phonons at Γ and the response to a field (r2SCAN+rVV10) predicts that KMgSb (P4/nmm) has a static permittivity entered in the AMSET transport calculation of 10.8 and an effective polar-mode energy E$_{po}$ of 22 meV.
r2SCAN meta-GGA gives TiTaIrPtGe2 (Pmm2) (temperature: 300) a c-axis κ$_{lat}$ at room temperature from first-principles Boltzmann transport (r²SCAN) of 20.08 W/(m K).
HSE06 hybrid DFT gives monoclinic lutetium pyrosilicate (P2$_1$/c) a theoretical bandgap energy of 6.7 eV. As measured, Lu2Si2O7 (C2/m) has an optical gap of 7.15 eV (10 K, exciton peak in synchrotron VUV luminescence excitation).
r2SCAN meta-GGA gives monoclinic KNiF$_5$ (P2$_1$/c) a magnetization M of 0.0 μ_B/atom.
r2SCAN meta-GGA predicts that trigonal Si$_{11}$As$_6$H$_6$F$_4$ (P3) (remark: without LO-TO splitting) has a highest Γ-point phonon frequency of 2225 cm⁻¹.
AMSET without the carriers' screening of phonons (r2SCAN's bands fitted to HSE06's, with spin-orbit coupling) predicts that tetragonal Zn$_4$SbPI$_2$ (I$\bar{4}$2m) (temperature: 900, bands: hse06, carriers: electrons, doping: 19) has an AMSET electron drift mobility at T = 900 K of 22 cm²/Vs, a second-best-axis μ$_n$ at 900 K computed with AMSET of 19 cm²/Vs, a fraction of electron scattering due to polar phonons in the pure crystal at 900 K of 97 %, a 1/τ$_{POP}$ (electrons, pure crystal, 900 K) of 201.8 per ps, an electron drift mobility μ computed using AMSET at a carrier density of 10¹⁹ cm⁻³ and 900 K of 20 cm²/Vs and an electron conductivity σ$_n$ at 900 K (10¹⁹ electrons/cm³, AMSET) of 32 S/cm.
r2SCAN meta-GGA gives orthorhombic Ag$_2$BeSiO$_4$ (C222$_1$) a mass per unit volume of 5.81 g/cm³, an energy relative to competing phases of 24 meV/atom and a cohesive energy of the solid of 5.12 eV/atom.
r2SCAN meta-GGA gives cubic sodium metaaluminate (Ia$\bar{3}$d) a formation energy of -2.7 eV/atom. In the lab, NaAlO2 (Pna21) shows a formation enthalpy of -1130 kJ/mol (298 K, thermochemical tables).